Calculated properties

## Cs2CeCl6 (space group Fm-3m)
PET-OMat-S+D3(BJ) (machine-learned potential) results
atomic volume: 33.6 Å3/atom
expt.: Cs2CeCl6 (P-3m1): volume = 32.48 Å³/atom (diffraction)

## Ti2PtNiCu2Al2 (space group P-4m2)
HSE06 results
atomic volume: 13.6 Å3/atom

## α-PbO2-type GeO2 (space group Pbcn), -3% equibiaxial strain in (010)
r²SCAN results
atomic volume: 8.9 Å3/atom
expt.: unstrained GeO2 (P42/mnm): volume = 9.26 Å³/atom (diffraction)

## Nb4Mn4Ni4Zn3Ga (space group P-43m)
MACE-MPA-0 (machine-learned potential) results
atomic volume: 13.8 Å3/atom

## Y4HfSi3O14 (space group R-3m)
r²SCAN results
atomic volume: 10.8 Å3/atom

## AgCd2GaSe4 (space group Cm)
PET-OMAD-S (machine-learned potential) results
atomic volume: 26.3 Å3/atom

## VNiSi3 (space group Cmmm)
r²SCAN results
atomic volume: 14.2 Å3/atom

## Sc2MnNi3 (space group Cmmm), uniaxially strained by +0.8% along [001]
MACE-MPA-0 (machine-learned potential) results
atomic volume: 14.5 Å3/atom

## Ag2Hg2TiS4 (space group I-42m)
LDA results
atomic volume: 20.6 Å3/atom

## Ruddlesden-Popper Ba2ZrO4, uniaxially strained by +3% along [001]
PET-MAD-S 1.6 (machine-learned potential) results
atomic volume: 17.2 Å3/atom
expt.: unstrained Ba2ZrO4 (I4/mmm): volume = 17.16 Å³/atom (diffraction)

## Cd3Pb3Se2Te4 (space group Cm)
HSE06 results
atomic volume: 34.5 Å3/atom

## MgIn2Se4 (space group R-3m)
MACE-MPA-0+D3(BJ) (machine-learned potential) results
atomic volume: 27.3 Å3/atom

## BeHgGeSe4 (space group I-4)
r²SCAN results
atomic volume: 24.3 Å3/atom

## SiGe4 (space group R-3m), -1% biaxial strain in the (11-20) plane
MACE-MPA-0 (machine-learned potential) results
atomic volume: 22.4 Å3/atom

## SrLiAs (space group P63/mmc)
PBEsol results
atomic volume: 23.1 Å3/atom
expt.: SrLiAs (Pnma): volume = 23.13 Å³/atom (295 K, diffraction)

## W6NiGa (space group Pm-3), +2.4% biaxial strain in the (110) plane
PBEsol results
atomic volume: 15.3 Å3/atom

## LaPd2Al2 (space group P4/nmm)
PET-OMAD-S (machine-learned potential) results
atomic volume: 19.2 Å3/atom

## Pt3Ni4 (space group C2/m)
r²SCAN results
atomic volume: 12.8 Å3/atom

## Pd2AuTe6 (space group P-31m), P-31m order with 33% unlike pairs
r²SCAN results
atomic volume: 25.3 Å3/atom

## Sm2Cu2In (space group Cmmm)
PBEsol results
atomic volume: 22.2 Å3/atom

## YHf2Al4 (space group I4/mmm), -1.6% equibiaxial strain in (001)
MACE-MPA-0 (machine-learned potential) results
atomic volume: 19.4 Å3/atom

## Zn2In2S5 (space group R3m)
HSE06+D3 results
atomic volume: 21.8 Å3/atom
expt.: volume = 22.00 Å³/atom (diffraction)

## MgLa2Li3Al4 (space group P-4m2)
r²SCAN results
atomic volume: 22.5 Å3/atom

## Ir3Se2Te4 (space group C2/m), uniaxially strained by -1.5% along [100]
PET-OMat-S (machine-learned potential) results
atomic volume: 22.9 Å3/atom